Computed values

Compound  Symmetry  Case  Theory  Remark  Result  experimental value
B1 Be2 Cs1 F2 O3  R32, rhombohedral  silicon replacing boron, substitution level 1/4  MACE-MPA-0 (machine-learned potential)  doubtful  ΔE_sub 1.9 eV  -
cubic BP (110) surface  -  19.2 Å slab  SevenNet-0 (machine-learned potential)  -  γ_surf 1.3 J m⁻²  -
In2SbAs  P-4m2  neutral As vacancy, 32-atom cell  PBE  -  mean radial displacement of the defect's first coordination shell (positive outward) 0.052 angstrom; largest displacement of a host atom 0.622 angstrom  -
Hg1 Nb3 Sn1 Ta3  R3, rhombohedral  -  PBE  -  enthalpy of formation 0.1 eV/atom  -
monoclinic InSe  -  free-standing 2D crystal, number of layers: 3  PBEsol+D3(BJ)  -  calculated minimum direct energy gap 1.457 eV  bulk InSe (layered): smallest direct gap 1.42 eV (optical)
rutile-type SiO2 (100) surface  -  10.6 Å slab  PBE+D3  -  electron affinity (EA) 4.0 eV  SiO2 (phase not stated): electron affinity 0.9 eV
Ba1 Cl1 O2 Sb1  Cmcm, orthorhombic  -  WC  -  average volume per atom 21 Å³ per atom  volume 20.63 Å³/atom (diffraction)
Ag1 Pt1  P4/mmm, tetragonal  -  rev-vdW-DF2  doubtful  DOS near EF (about ±0.4 eV) 0.670 states/eV per atom  -
Al2 B1 La1 Ru2  P4/mmm, tetragonal  neutral ruthenium-on-aluminum antisite, 24-atom supercell, referenced to the pure elements  optB88-vdW  doubtful: it includes the strain energy of another functional's geometry  energy of formation 2.2 eV  -
Pt1 Se2 Te2 V1  Cm, monoclinic  free-standing 2D crystal, number of layers: 1  vdW-DF-cx  -  calculated band gap 0.0 eV  -
Mo1 Se1 Te1  R3m, rhombohedral  free-standing 2D crystal, number of layers: 1  optB86b-vdW  doubtful  ionization energy 5.7 eV  -
Ge1 Si1 Sn2  P3m1, trigonal  neutral oxygen interstitial, 32-atom supercell, referenced to the pure elements  LDA  doubtful: it includes the strain energy of another functional's geometry  energy of formation -2.8 eV  -
Ba4 N1 P3 Pd8 Sb4  I4mm, tetragonal  -  PBE  doubtful: it includes the strain energy of another functional's geometry  formation energy referenced to the P4mm phases of BaPd2PSb and BaPd2NSb 13.18 meV per atom  -
Al1 As2 In4 P3 (11-20) surface  R3m, rhombohedral  6.2 Å slab  PET-OMat-S (machine-learned potential)  -  γ_surf 0.6 J m⁻²  -
C2 Hf4 N3 Ti1  Cm, monoclinic  neutral nitrogen vacancy (site 1 of 3), supercell of 30 atoms  PBEsol  -  DOS near EF (about ±0.4 eV) 0.252 states/eV per atom  -
NaCl-type SnSe (001) surface  -  6.0 Å slab  HSE06  -  calculated minimum direct energy gap 1.145 eV  bulk SnSe (orthorhombic layered, Pnma): smallest direct gap 1.06 eV (single crystal, 300 K, spectroscopic ellipsometry)